Simulation summary

When rock-salt FNa is calculated with HSE06@PBE, the theoretical band gap is 8.2 eV. As measured, it has a band gap of 11.5 eV.

When the H_i^{×} defect in rhombohedral CuTa (#166) (32-atom cell) is calculated with PBE, the density of states within about 0.4 eV of the Fermi level is 0.720 states/eV per atom.

When the (10-11) surface of trigonal Li2N2Sn (#164) (10.1 Å film) is calculated with PBE0@PBE, the theoretical smallest direct gap is 2.943 eV.

We ran r2SCAN+rVV10 on Sb substituting for Co in Cu2CoSnS4 (I-42m) (1 in 4) (remark: doubtful: the moment doesn't fit the electron count, so bands are partly filled on this k-mesh) and found that its theoretical gap between filled and empty levels is 0.000 eV.

When V substituting for Ge in GeSnO4 (Cmmm) (1 in 4) is calculated with LDA, the net spin moment of the cell is 1 μB and the largest spin moment on one atom is 1.111 μB.

When orthorhombic MoW2 (#67) is calculated with PBE (remark: doubtful: it includes the strain energy of another functional's geometry), the formation energy is 0.0 eV per atom.

We ran LDA on the (10-10) surface of WN (P63mc) (10.0 Å film) and found that its work function is 5.1 eV. In experiments on WN (phase not stated), the work function is 5 eV.

We ran PBE on the As_N defect (site 4 of 6) in trigonal AlIn5N6 (#156) (1 in 24) (remark: doubtful) and found that its substitution energy is 1.5 eV.

We ran PBEsol on the (010) surface of HfTiO4 (P21212) (10.1 Å film) and found that its surface energy is 1.3 J/m².

When the As_Se defect in tetragonal ordered MgS0.5Se0.5 (#115) (1 in 8) is calculated with PBEsol+D3(BJ), the net spin moment of the cell is 1 μB and the largest spin moment on one atom is 0.288 μB.

When the (10-10) surface of CsNiCl3-type Br3CdCs (6.6 Å film) is calculated with PBEsol, the theoretical band gap is 3.2 eV. Experimentally, bulk Br3CdCs (P63/mmc) has an optical gap of 4.1 eV (experimental value quoted from earlier work).

When the (010) surface of orthorhombic HfPtSi (#62) (7.7 Å film) is calculated with PBE (remark: doubtful: it includes the strain energy of another functional's geometry), the surface energy is 2.3 J/m².

When the Ni_Si defect in orthorhombic ordered PdGe0.5Si0.5 (#26) (1 in 8) is calculated with PBE, the lattice constant a is 3.403 Å, the lattice constant b is 6.419 Å, the lattice constant c is 5.741 Å, the mean distance from the doped site to its 8 nearest neighbours is 2.655 Å and the change in volume per atom is -0.951 %.

When RuCuAl2 (Cmme) is calculated with PET-OMAD-S (machine-learned potential), the volume is 13 Å³ per atom.

We ran PBEsol on the (110) surface of tetragonal ordered Ge0.5Si0.5O2 (#109) (8.6 Å film) and found that its theoretical smallest direct gap is 3.004 eV.

We ran PBEsol on the Al_i^{×} defect in AlN (under +1% of biaxial strain in the (0001) plane, 36-atom cell) and found that its theoretical widest gap near the Fermi level is 1.820 eV and its theoretical gap between filled and empty levels is 0.000 eV. As measured, undoped AlN (wurtzite, P63mc) has a band gap of 6.2 eV (298 K).

We ran PBEsol on cubic Ta (#229) and found that its volume is 18 Å³ per atom. When it is measured, the volume is 18.06 Å³/atom (diffraction).

When the V_N^{×} defect (next to 3 Si and 1 Sn) in rhombohedral GeN8Si4Sn (#160) (28-atom cell, from the pure elements) is calculated with PBE, the formation energy is 2.7 eV.

When the (010) surface of monoclinic AgMo (#11) (12.3 Å film) is calculated with r2SCAN+SOC, the work function is 4.5 eV.

When the Si_Ge defect in orthorhombic GeHfO4 (#65) (1 in 4) is calculated with PBE, the substitution energy is -2.4 eV.

We ran LDA on the (110) surface of Ge2N2O (Cmc21) (4.9 Å film) and found that its electron affinity is 4.8 eV.

We ran r²SCAN on Na2SrGeS4 (I-42m) and found that its volume is 24 Å³ per atom. Experiment gives Na2SrGeS4 (R3c) a volume of 23.15 Å³/atom (296 K, diffraction).

When Hf substituting for Zr in Zr4H7O (P-43m) (1 in 8) is calculated with PBE, the lattice constant a is 4.861 Å, the mean distance from the doped site to its 8 nearest neighbours is 2.081 Å and the change in volume per atom is -0.554 %.

When the (11-20) surface of B3BiAsSb (P3m1) (3.7 Å film) is calculated with HSE06, the ionization potential is 5.4 eV.